Calculated properties

compound & symmetry & theory & result & expt. \\
\hline
dichromium pentafluoride (Cr$_{2}$F$_{5}$) & C2/c, #15 & DFT-PBE & volume 13.1 Å³/atom & volume = 12.87 Å³/atom (diffraction) \\
löllingite-type ruthenium diarsenide & - & hybrid DFT (HSE06) & calculated smallest valence-to-conduction band gap at the same k-point 1.463 eV & - \\